Calculated properties

| Compound | Symmetry | System | Theory | Remark | Result | experimental value |
|---|---|---|---|---|---|---|
| orthorhombic AgSn4 | Ccce, orthorhombic | - | HSE06 | - | calculated band gap 0.0 eV | - |
| cubic Hf2Pt | Fd-3m, cubic | Zr_Hf (14-fold site), 1-in-16 replacement | MACE-MPA-0 (machine-learned potential) | - | substitution energy 0.0 eV | - |
| orthorhombic SnGeSi10 | Pmm2, orthorhombic | - | TPSSh | - | calculated widest gap near the Fermi level 0.776 eV; calculated gap between filled and empty levels 0.776 eV | - |
| orthorhombic CaPd3Si2 | Imm2, orthorhombic | As_Si (site 2 of 2), 1-in-12 replacement | r2SCAN | - | substitution energy 0.5 eV | - |
| (001)-oriented monoclinic NiAu2Zn2 surface | C2/m, monoclinic | 15.9 Å thick film | LDA | doubtful: it includes the strain energy of another functional's geometry | surface energy 1.5 J/m² | - |
| monoclinic YAu8Al2 | C2/m, monoclinic | - | PET-OMAD-S (machine-learned potential) | - | lowest optical phonon at the zone centre (negative if imaginary) 34.20 cm⁻¹ | - |
| hexagonal Y3InO | P6_3/mmc, hexagonal | V_O^×, 30-atom supercell | r2SCAN+rVV10 | - | density of states within about 0.4 eV of the Fermi level 0.858 states/eV per atom | - |
| AgCu3Ni2Sn2 | R-3m | (11-20) surface, 8.6 Å film | MACE-MPA-0 (machine-learned potential) | - | surface energy 0.8 J/m² | - |
| orthorhombic Na2CdBr3Cl | Amm2, orthorhombic | - | PET-OMAD-S (machine-learned potential) | - | bulk modulus 15 GPa | - |
| Ti3NbC2N2 | Pm | - | BLYP | - | density of states within about 0.4 eV of the Fermi level 0.369 states/eV per atom | - |
| orthorhombic dicobalt silicide | - | - | r2SCAN | doubtful | volume 10 Å³ per atom | volume = 10.89 Å³/atom (diffraction) |
| monoclinic In3Al2AsSb4 | C2, monoclinic | Si_Sb (site 3 of 4), 1-in-12 replacement | LDA | doubtful: it includes the strain energy of another functional's geometry | substitution energy 1.2 eV | - |
| tetragonal CaGe3 | I4/mmm, tetragonal | - | r2SCAN | doubtful | density of states within about 0.4 eV of the Fermi level 0.386 states/eV per atom | - |
| Ga3Al2NP4 | Cm | - | HSE06 | - | formation energy -0.5 eV per atom | - |
| Ag2SnSbTe4 | P2/m | neutral Sn vacancy, 32-atom cell, from the pure elements | LDA | doubtful: it includes the strain energy of another functional's geometry | formation energy 1.7 eV | - |
| monoclinic ordered In0.5Al0.5P | Pm, monoclinic | Pb_In (site 3 of 3), 1-in-6 replacement | HSE06 | doubtful: it includes the strain energy of another functional's geometry | substitution energy 1.9 eV | - |
| tetragonal ordered La4As2.5P0.5 | I-4, tetragonal | V_La^× (3-fold site), 28-atom supercell | HSE06 | - | density of states within about 0.4 eV of the Fermi level 0.663 states/eV per atom | - |
| tetragonal Pd5CuSe8 | I-4m2, tetragonal | C_i^×, 28-atom supercell | BEEF-vdW | - | density of states within about 0.4 eV of the Fermi level 0.488 states/eV per atom | - |
| monoclinic PdFePt5 | Cm, monoclinic | - | PBEsol | - | magnetic moment 0.6 μB per atom | - |
| cubic UAuCu4 | F-43m, cubic | - | r2SCAN | not the ground state | density of states within about 0.4 eV of the Fermi level 0.947 states/eV per atom; spin polarisation near the Fermi level 50.27 %; largest spin moment on one atom 2.057 μB | - |
| tetragonal Co5Se8 | I-4m2, tetragonal | V_Co^× (6-fold site), 26-atom supercell | HISS | - | density of states within about 0.4 eV of the Fermi level 0.228 states/eV per atom | - |
| orthorhombic FeNiB | Pmma, orthorhombic | V_Fe^× (11-fold site), 36-atom supercell, referenced to the pure elements | HSE06 | doubtful: it includes the strain energy of another functional's geometry | formation energy 1.4 eV | - |
| trigonal In3Se2S | P3m1, trigonal | P_Se (site 1 of 4), 1-in-12 replacement | M08-HX | - | net spin moment of the cell 1 μB; largest spin moment on one atom 0.300 μB | - |
| (101)-oriented tetragonal calcium chloride surface | - | 10.4 Å thick film | HSEsol | - | ionization energy 8.1 eV | - |
| monoclinic CuC4N2H4Cl2 | C2/m, monoclinic | isolated sheet, 1L | r2SCAN+D3(BJ) | - | hole mass (harmonic mean over directions) 1.492 m_e; largest spin moment on one atom 0.611 μB | - |
| LiUN2 | I41/amd | (001) surface, 5.5 Å film | LDA | - | work function 2.2 eV | - |
| Zr3GeO | Cmcm | - | PBEsol | - | formation energy -1.6 eV per atom | - |
| (11-20)-oriented trigonal LiLuSTe surface | P3m1, trigonal | 10.2 Å thick film | PBEsol | - | electron affinity 3.2 eV | - |
| cubic Rh3Sn | Pm-3m, cubic | Sb_Sn, 1-in-8 replacement | r2SCAN | - | lattice constant a 3.924 Å; mean distance from the doped site to its 12 nearest neighbours 2.770 Å; change in volume per atom 0.031 % | - |
| tetragonal Zr2Pt2GaBi | I-42d, tetragonal | - | r2SCAN+D3(BJ)-ATM | - | hole mass (harmonic mean over directions) 0.456 m_e | - |
| (110)-oriented orthorhombic BaZnIn4 surface | Cmcm, orthorhombic | 13.5 Å thick film | PET-OMAD-S (machine-learned potential) | - | surface energy 0.5 J/m² | - |
| triclinic ordered Mg2In2.5Ga0.5 | P-1, triclinic | - | PET-OMat-S (machine-learned potential) | - | volume 23 Å³ per atom | - |